When K₂Se (P6₃/mmc) (at 0.5 GPa) is calculated with PBE, the volume is 32 Å³/atom. Experimentally, K2Se (Fm-3m) at ambient pressure has a volume of 37.69 Å³/atom (diffraction).
When SnC₈Si (P1) (P1 order with 80% unlike pairs) is calculated with PBEsol (remark: doubtful), the mh* (harmonic average over directions) is 0.688 m0.
We ran PET-OMat-S (machine-learned potential) on Ge2TeS (P4/mmm) and found that its formation enthalpy is 0.0 eV per atom.
When CdB2HfO6 (R-3) is calculated with MACE-MPA-0 (machine-learned potential), the lowest Γ-point phonon frequency excluding acoustic modes (imaginary reported as negative) is 115.8 1/cm.